Computed values

When orthorhombic HfNO2Sc in I212121 ((001) in-plane biaxial strain of +1%) is calculated with sX-LDA, the calculated minimum direct band gap is 3.517 eV.
Experiment gives O4ScV (I41/amd) an optical gap of 3.49 eV (77 K, lowest band of the luminescence excitation spectrum). When zircon-type O4ScV is calculated with r2SCAN meta-GGA, the calculated minimum direct band gap is 2.992 eV.
We ran HSE06 hybrid DFT on monoclinic S7SeSn2Zr2 in Cm and found that its calculated minimum direct band gap is 1.070 eV.
We ran sX-LDA on hexagonal MoSe6W2 in P-6m2 ((0001) in-plane biaxial strain of -1.5%) and found that its calculated minimum direct band gap is 1.764 eV.
Experimentally, unstrained LuO4V (I41/amd) has a band gap of 3.76 eV (optical absorption). When zircon-type LuO4V (+3% biaxial strain in (001), no Poisson relaxation) is calculated with HSE06 hybrid DFT, the calculated minimum direct band gap is 4.565 eV, the reciprocal of the direction-averaged inverse hole effective mass is 4.216 m_0, the strain-induced change in total energy is 19.40 meV/atom and the mean in-plane normal stress in the tension-positive convention is 7.457 GPa.
When Al2MoO6 in P-31m is calculated with PBEsol0, the calculated minimum direct band gap is 4.257 eV.
We ran r2SCANh on monoclinic Mg6Pb2SSe7 in Cm and found that its calculated minimum direct band gap is 2.698 eV.
We ran N12-SX on trigonal As2Ga2InP in P3m1 ((0001) in-plane biaxial strain of -3%) and found that its calculated minimum direct band gap is 1.129 eV.
We ran HSE06+D3 on triclinic C6F8O4 in P-1 (pressure: 3 GPa) and found that its calculated minimum direct band gap is 4.616 eV.
When orthorhombic O10PSb2Ta in Fmmm (pressure: 8 GPa) is calculated with DFT-LDA, the calculated minimum direct band gap is 1.575 eV.
When tetragonal BMg3N3 in P4/mmm is calculated with sX-LDA, the calculated minimum direct band gap is 0.919 eV.
When orthorhombic BaCa3O4 in Cmmm (pressure: 6 GPa) is calculated with r2SCAN meta-GGA, the calculated minimum direct band gap is 3.144 eV.
When trigonal H2STeY2 in P-3m1 is calculated with DFT-LDA, the calculated minimum direct band gap is 1.478 eV.
When triclinic C11H20P2O3 in P1 is calculated with HSE06+D3(BJ), the calculated minimum direct band gap is 4.505 eV.
When monoclinic C5H4N2O2 in P21/m is calculated with mTASK, the calculated minimum direct band gap is 3.867 eV.
We ran HSE06 hybrid DFT on hexagonal CN2O2Y2 in P63/mmc and found that its calculated minimum direct band gap is 5.222 eV.
When rhombohedral AlClS in R3m (under uniaxial strain of +0.8% in the [11-20] direction) is calculated with HSE06+D3, the calculated minimum direct band gap is 5.154 eV, the median optical transition energy is 9.371 eV, the strain-induced change in total energy is 0.364 meV/atom and the uniaxial stress (tension positive) is 0.639 GPa.
When SeSn (Pnma) is measured, the smallest direct gap is 1.3 eV. When alpha-SeSn in Pnma is calculated with HSEsol, the calculated minimum direct band gap is 1.040 eV.
Measurements on unstrained AgAlS2 (I-42d) find a band gap of 3.13 eV (single crystal, room-temperature gap). When orthorhombic AgAlS2 in Amm2 (lattice fixed to that of AgAlSe2) is calculated with r2SCAN meta-GGA (remark: doubtful: a control may not isolate what it is meant to, or may not be quite as described), the calculated minimum direct band gap is 0.852 eV.
We ran rVV10 on monoclinic C10H8N2S2 in P21/c (pressure: 2 GPa) and found that its calculated minimum direct band gap is 2.697 eV.
When wurtzite-stannite Ag2HgSe4Sn (under uniaxial strain of -1% in the [001] direction) is calculated with HSE06 hybrid DFT, the calculated minimum direct band gap is 0.467 eV.
In the lab, Ag3CuS2 (I41/amd) shows an optical gap of 1.05 eV (at room temperature, by diffuse reflectance, on a powder). When Ag3CuS2 in I41/a (-1.6% biaxial strain in the (001) plane) is calculated with DD-r2SCANH, the calculated minimum direct band gap is 1.793 eV and the median optical transition energy is 4.791 eV.
When monoclinic Al3Ga3S6Se2Te in Cm ((001) in-plane biaxial strain of +3%) is calculated with r2SCAN+rVV10, the calculated minimum direct band gap is 1.098 eV.
We ran TPSSh on Mg5HgSTe5 in Pmm2 (on the lattice of Cd5HgSTe5) and found that its calculated minimum direct band gap is 1.917 eV.